## Zn2SeTe (P3m1), -1.5% equibiaxial strain in (11-20)
DFT (r2SCAN) results
volume: 25 Å³ per atom

## Zr3Nb3Ga2 (Pmm2)
DFT-PBEsol results
enthalpy of formation: -0.2 eV atom⁻¹

## K3Cd2Cl7 (I4/mmm)
PET-OMat-S (machine-learned potential) results
enthalpy of formation: -1.7 eV atom⁻¹

## WSe3 (P4/ncc)
rev-vdW-DF2 results
calculated direct gap Eg,dir: 0.382 eV

## Ge2Sn3O10 (Cmmm)
MACE-MPA-0 (machine-learned potential) results
frequency of the lowest Γ-point optical mode (negative values denote imaginary frequencies): 74.06 1/cm

## LaPd5 (P6/mmm)
DFT-PBEsol results
enthalpy of formation: -0.5 eV atom⁻¹

## HfZrSn2S8, sheet
hybrid DFT (HSE06) results
VBM depth below vacuum: 7.2 eV

## zinc-blende InSb (F-43m)
DFT (LDA) results
shear modulus (VRH average): 22.75 GPa
E_Hill: 58.68 GPa
C11: 66.82 GPa
C12: 36.28 GPa
C44: 29.73 GPa
VRH Poisson's ratio: 0.289
experiment: shear modulus 22.1 GPa (isotropic average of measured elastic constants), Young's modulus 61.9 GPa (zincblende, isotropic polycrystal average), C11 68.47 GPa (zincblende, 298 K), C12 36.7 GPa (ZnS type, single crystal, adiabatic), C44 30.2 GPa (ZnS type, single crystal, adiabatic), Poisson's ratio 0.298 (isotropic average of measured elastic constants)

## AuGaAl2Sb4 (Cm)
DFT (r2SCAN) results
volume: 29 Å³ per atom

## Mo4S3Se5 (P3m1)
GFN1-xTB (tight binding) results
remark: doubtful: it relaxed to a cell whose proportions differ from the given one's by over 8%
volume: 19 Å³ per atom

## Sb6Al2N7P (Cm)
DFT (r2SCAN) results
density of states within about 0.4 eV of the Fermi energy: 0.234 states/eV per atom

## Bi2SeTe2, free-standing 2D crystal
DFT-PBEsol results
E_vac − E_CBM: 4.6 eV

## ZnPbSSe (P3m1)
HSE06@PBE results
calculated band-gap energy: 1.4 eV

## ReSnS2Te2 (Imm2)
DFT-PBEsol results
cell length a: 6.843 Å
unit-cell edge length b: 8.483 Å
c: 11.27 Å
D_calc: 6.340 g/cm^3
⟨dNN⟩: 2.519 Å

## LuBiAl2O6 (P4/mmm)
DFT (r2SCAN) results
remark: doubtful
harmonic average of the effective mass of holes over crystal directions: 1.020 mₑ

## BaSrZrPbO6 (Pmmm), at the lattice parameters of BaSrZrTiO6
HSE03 results
calculated band-gap energy: 3.7 eV

## CsCl-type MnHg (Pm-3m)
PW91 results
density of states within about 0.4 eV of the Fermi energy: 0.616 states/eV per atom
highest spin moment of any atom: 3.756 Bohr magnetons
experiment: ordered moment 3.9 μB (for Mn, neutron diffraction)

## Fe2Co2Au3 (I4mm)
DFT-PBE results
magnetization M: 1.3 μB/atom

## Cr2AlTaSe6 (R3)
MACE-MPA-0 (machine-learned potential) results
frequency of the lowest Γ-point optical mode (negative values denote imaginary frequencies): 70.24 1/cm

## Ru3Co3Al2 (P-6m2)
DFT-PBEsol results
density of states within about 0.2 eV of the Fermi energy: 1.246 states/eV per atom
spin polarisation near the Fermi level: -12.03 %
highest spin moment of any atom: 0.887 Bohr magnetons

## macedonite (PbTiO3), -0.8% equibiaxial strain in (110)
DFT (LDA) results
remark: doubtful
average electron effective mass: 0.70 mₑ

## NaLiMo2O4 (C2/m), -0.8% equibiaxial strain in (100)
DFT-PBEsol results
remark: doubtful
density of states within about 0.2 eV of the Fermi energy: 0.110 states/eV per atom

## WTiO4 (Cmmm), +1.5% equibiaxial strain in (001)
DFT-PBE results
density of states within about 0.2 eV of the Fermi energy: 0.629 states/eV per atom
E(ε) − E(0): 6.035 meV per atom
mean in-plane normal stress in the tension-positive convention: 5.883 GPa

## Ge4Si (C2/m)
DFT-PBE results
remark: doubtful: it includes the strain energy of another functional's geometry
enthalpy of formation: 0.0 eV atom⁻¹